HSE06 gives Cu$_{2}$HgTiSSe$_{3}$ in Cm, #8 a theoretical direct band gap of 1.237 eV and a hole effective mass (harmonic mean over directions) of 0.640 mₑ.
PBEsol predicts that In$_{2}$AlGaSe$_{4}$ in P1, #1 has a longest Ga–X distance (X = first-shell neighbor) of 2.452 Å.
PBEsol gives CdHgSTe in Pm, #6 an E$_{f}$ of -0.31 eV atom⁻¹.
r²SCAN predicts that Sr$_{5}$MgS$_{6}$ in C2/m, #12 (+1.2% uniaxial strain along [010]) has a lowest ω$_{opt}$(Γ) (< 0 if imaginary) of 78.93 cm-1.
PBEsol gives ZrV$_{4}$W in F$\bar{4}$3m, #216 (at 3 GPa) a N(E) within ~0.2 eV of E$_{F}$ of 1.412 states/eV per atom.
In the lab, BaIn2P2 (P21/m) shows a volume of 26.92 Å³/atom (90 K, diffraction). r²SCAN predicts that BaIn$_{2}$P$_{2}$ in R$\bar{3}$m, #166 has a mean atomic volume of 28.1 Å^3/atom.
PBEsol predicts that LiGaSTe in I2$_{1}$2$_{1}$2$_{1}$, #24 has a lowest ω$_{opt}$(Γ) (< 0 if imaginary) of 70.93 cm-1, a ⟨ε$_{∞}$⟩ of 6.657 and a zero-frequency electronic refractive index (directional average) of 2.580.
Measurements on SbSBr (Pnma) at ambient pressure find a volume of 26.18 Å³/atom (diffraction). rVV10 gives SbSBr in C2/m, #12 (at 4 GPa) a mean atomic volume of 24.8 Å^3/atom.